Computed values

Q: What does DFT (PBE) give for Na2CoRuO4 (C2/m, no. 12) ((100) in-plane biaxial strain of +2.4%, no out-of-plane cell relaxation)?
A: The magnetic moment per atom is 0.61 μB per atom.

Task: estimate the DFT (PBE) result for PtNi2 (P-3m1, no. 164).
Answer: magnetic moment per atom 0.57 μB per atom

Task: estimate the DFT (r2SCAN) result for MnFeCo6 (Fm-3m, no. 225).
Answer: magnetic moment per atom 2.11 μB per atom

Q: What does DFT (r2SCAN) give for NbV2MoSe6 (R3, no. 146) (remark: doubtful)?
A: The magnetic moment per atom is 0.28 μB per atom.

Task: estimate the DFT (LDA) result for FeCoPtNi (Pmmm) (-1% uniaxial strain along [010]).
Answer: magnetic moment per atom 1.33 μB per atom
Experimentally, unstrained Fe0.25Co0.25Ni0.25Pt0.25 (alloy, Fm-3m) has a saturation moment per atom of 1.456 μB (50 K, isothermal magnetization curve).

Task: estimate the DFT (r2SCAN) result for Ba2FeTaO6 (P4/mmm, no. 123) (-3% [110] uniaxial strain) (remark: not the ground state).
Answer: magnetic moment per atom 0.47 μB per atom

Q: What does DFT (PBE) give for Zr2Ni3Si (P63/mmc)?
A: The magnetic moment per atom is 0.00 μB per atom.

Q: What does DFT (PBE) give for Co2B (I4/mcm, no. 140) ((001) in-plane biaxial strain of +3%, no out-of-plane cell relaxation)?
A: The magnetic moment per atom is 0.76 μB per atom.
As measured, Co2B (I4/mcm) has a net moment of 0.54 μB/atom (at a low temperature, by magnetometry, on a single crystal).

Task: estimate the DFT (r2SCAN) result for Na8Mn5O10 (Cm, no. 8).
Answer: magnetic moment per atom 0.74 μB per atom

Q: What does HSE06+D3(BJ) give for VOCl (Pmmn) (+1.5% biaxial strain in the (001) plane)?
A: The magnetic moment per atom is 0.67 μB per atom.

Task: estimate the DFT (LDA) result for WVS2Se2 (P-6m2, no. 187) (+2% [1-100] uniaxial strain).
Answer: magnetic moment per atom 0.00 μB per atom

Task: estimate the DFT (PBEsol) result for Fe3Co3Ni4 (P4mm, no. 99) (remark: doubtful).
Answer: magnetic moment per atom 0.91 μB per atom
In the lab, Fe3Co3Ni4 (alloy, Fm-3m) shows a saturation moment per atom of 1.459 μB (saturation magnetisation from 60-300 K extrapolated to 0 K).

Q: What does DFT (PBEsol) give for HfMoTi2O8 (C222, no. 21)?
A: The magnetic moment per atom is 0.16 μB per atom.

Q: What does hybrid DFT (HSE06) give for CrNiSe2 (P-3m1, no. 164) (under 2.5 GPa pressure)?
A: The magnetic moment per atom is 0.50 μB per atom.

Task: estimate the DFT (r2SCAN) result for VNbS4 (P-6m2, no. 187) (biaxially strained by -1.2% in the (0001) plane).
Answer: magnetic moment per atom 0.16 μB per atom

Q: What does PBE+U give for Li3Cr3NiO8 (R-3m, no. 166)?
A: The magnetic moment per atom is 0.60 μB per atom.

Task: estimate the RPBE result for Mn2BiI (P3m1, no. 156).
Answer: magnetic moment per atom 0.00 μB per atom

Task: estimate the DFT (LDA) result for Co2FeSi (Fm-3m, no. 225).
Answer: magnetic moment per atom 1.18 μB per atom
Measurements on it find a saturation moment per atom of 1.492 μB (L2_1 Heusler, 5 K, SQUID magnetometry).

Q: What does PBE+U give for TlMn4SbO9 (C2/m)?
A: The magnetic moment per atom is 0.93 μB per atom.

Task: estimate the hybrid DFT (HSE06) result for Zr2WVO8 (Cmmm, no. 65) (biaxially strained by -1% in the (001) plane).
Answer: magnetic moment per atom 0.25 μB per atom

Q: What does DFT (LDA) give for FePd (Pm-3m, no. 221) (under 4.5 GPa pressure) (remark: not the ground state)?
A: The magnetic moment per atom is 1.64 μB per atom.
Experiment gives Fe0.5Pd0.5 (alloy, Fm-3m) at ambient pressure a saturation moment per atom of 1.586 μB.

Task: estimate the DFT (PBEsol) result for Mn2OS (R-3m).
Answer: magnetic moment per atom 0.00 μB per atom

Task: estimate the DFT (LDA) result for CoNiIn2 (P4/mmm).
Answer: magnetic moment per atom 0.10 μB per atom

Q: What does DFT (PBE) give for LiNiF4 (Cmmm, no. 65) (remark: doubtful)?
A: The magnetic moment per atom is 0.17 μB per atom.